First-principles data

## TaNbVN₃ [P6̄]
GGA-PBEsol results
a-axis length: 5.085 angstrom
lattice constant c: 2.813 angstrom
mass density: 9.670 g cm⁻³
average nearest-neighbour interatomic distance: 2.043 angstrom
minimum distance from V to its nearest neighbors: 2.067 angstrom
maximum distance from V to its first-shell neighbors: 2.067 angstrom

## SiPb [I4̄m2]
GGA-PBE results
a-axis length: 5.601 angstrom
lattice constant c: 3.149 angstrom
mass density: 7.910 g cm⁻³
average nearest-neighbour interatomic distance: 2.909 angstrom
minimum distance from Pb to any other atom: 2.909 angstrom

## Sc₄CuAgAl₂ [P4/mmm]
DFT-LDA results
a-axis length: 4.664 angstrom
lattice constant c: 6.663 angstrom
mass density: 4.643 g cm⁻³
average nearest-neighbour interatomic distance: 2.849 angstrom
minimum distance from Ag to its nearest neighbors: 2.901 angstrom
maximum distance from Ag to its first-shell neighbors: 2.901 angstrom

## TaNb₃P₄ [C2]
r²SCAN results
a-axis length: 4.716 angstrom
lattice parameter b: 11.42 angstrom
lattice constant c: 4.718 angstrom
mass density: 7.630 g cm⁻³
average nearest-neighbour interatomic distance: 2.533 angstrom
angle between the a and c axes of the conventional cell: 90.09 °

## PbCdTe₂ [R3̄m], +0.75% (0001) biaxial strain
GGA-PBEsol results
a-axis length: 4.438 angstrom
lattice constant c: 21.30 angstrom
mass density: 7.882 g cm⁻³
average nearest-neighbour interatomic distance: 3.075 angstrom
minimum distance from Cd to its nearest neighbors: 3.030 angstrom
maximum distance from Cd to its first-shell neighbors: 3.030 angstrom

## MnFe₂CoNi₂ [P2/m], +1.6% [010] uniaxial strain
GGA-PBE results
a-axis length: 4.141 angstrom
lattice parameter b: 2.806 angstrom
lattice constant c: 6.209 angstrom
mass density: 8.087 g cm⁻³
average nearest-neighbour interatomic distance: 2.459 angstrom
minimum distance from Co to its nearest neighbors: 2.486 angstrom

## kesterite Cu₂ZnSnSe₄ [I4̄], +2% (001) biaxial strain
GGA-PBE results
a-axis length: 5.885 angstrom
lattice constant c: 11.25 angstrom
mass density: 5.344 g cm⁻³
average nearest-neighbour interatomic distance: 2.482 angstrom
minimum distance from Zn to its nearest neighbors: 2.510 angstrom
maximum distance from Zn to its first-shell neighbors: 2.510 angstrom
lab value: unstrained Cu2ZnSnSe4 (tetragonal, I-4): density 5.68 g/cm³; unstrained Cu2ZnSnSe4 (I-4): a = 5.694, c = 11.353 Å (300 K, powder XRD)

## Hf2CN [R-3m]
GGA-PBEsol results
a-axis length: 3.219 angstrom
lattice constant c: 15.76 angstrom
mass density: 13.49 g cm⁻³
average nearest-neighbour interatomic distance: 2.271 angstrom